Calculated properties

Within r2SCAN, SrMg3Ga (space group P21/m) is found to have a density of 2.90 g/cm^3, an E_hull (compound itself excluded from the hull) of 26 meV/atom, a crystal binding energy relative to isolated atoms of 2.16 eV per atom and a DOS at the Fermi level of 0.47 per eV per atom.
B3 Be4 Cs1 O9 (space group No. 62) was studied in HSE06, where its calculated Eg equals 7.2 eV.
Within r2SCAN, H1 Zn16 (space group No. 156) (spin-restricted) is found to have a density of 7.24 g/cm^3, a crystal binding energy relative to isolated atoms of 1.45 eV per atom and a DOS at the Fermi level of 0.147 per eV per atom.
Within r2SCAN, GaSnO(BO3) (space group Pnma) is found to have a bulk elastic modulus of 89 GPa.
Within r2SCAN, Al1 Cs3 Te3 (space group No. 14) is found to have a mean atomic volume of 47 Å^3/atom. When Al1 Cs3 Te3 (P21/c) is measured, the volume is 44.95 Å³/atom (293 K, diffraction).
Within r2SCAN+rVV10, Ba2 O1 Te1 (space group No. 129) is found to have a magnetic moment per atom of 0.0 μ_B/atom.
Within r2SCAN, Pd6BeSb2 (space group P-62m) is found to have a shear elastic modulus of 48 GPa and an elastic modulus (E) of 129 GPa.
Cs1 Cu1 Mg1 S2 (space group No. 119) was studied in HSE06, where its E_form equals -1.2 eV per atom.